Calculated properties

Ni2GeSi (Pmn21); DFT (PBE); length of lattice vector a 3.401 Å; b-axis length 5.323 Å; unit cell dimension c 5.733 Å; ρ 6.978 g/cm^3; average nearest-neighbor distance 2.321 Å; closest atom–atom distance 2.280 Å
In2S2Se (Cc), Br at the S position (site 2 of 2), 25% Br; DFT (PBEsol); length of lattice vector a 11.81 Å; b-axis length 6.810 Å; unit cell dimension c 7.190 Å; mean dopant–neighbour distance over the 4 closest atoms 2.974 Å; change in cell volume per atom 7.207 %
beta-Si3N4 (P6_3/m), C at the N position (site 2 of 2), 6.25% C; DFT (PBEsol); length of lattice vector a 7.666 Å; unit cell dimension c 2.929 Å; mean dopant–neighbour distance over the 3 closest atoms 1.803 Å; change in cell volume per atom 1.309 %
Mg2TiGeO6 (R3), Sb at the Mg position (site 1 of 2), 1 in 8; DFT (PBEsol); length of lattice vector a 5.088 Å; unit cell dimension c 13.87 Å; mean dopant–neighbour distance over the 6 closest atoms 2.247 Å; change in cell volume per atom 3.505 %
Ca2PbO4 (Pbam); DFT (PBE); length of lattice vector a 5.884 Å; b-axis length 9.921 Å; unit cell dimension c 3.419 Å; ρ 5.846 g/cm^3; average nearest-neighbor distance 2.248 Å; average distance from Pb to its 6 nearest neighbors 2.235 Å [experiment: a = 5.836, b = 9.745, c = 3.381 Å (on the paper's own axes)]
4H-CdI2; PBE+D3(BJ); length of lattice vector a 4.244 Å; unit cell dimension c 13.63 Å; ρ 5.723 g/cm^3; average nearest-neighbor distance 3.000 Å; mean layer spacing 6.813 Å [experiment: a = 4.24, c = 13.67 Å (Cd(OH)Cl type (C27)), density 5.67 g/cm³]
WMoS2Te2 (P-6m2), Nb substituting for Mo, 1 in 4; PBE+D3(BJ); length of lattice vector a 3.317 Å; unit cell dimension c 12.81 Å; mean dopant–neighbour distance over the 6 closest atoms 2.469 Å; change in cell volume per atom 0.089 %
wurtzite SiGe; r2SCAN meta-GGA; length of lattice vector a 3.902 Å; unit cell dimension c 6.452 Å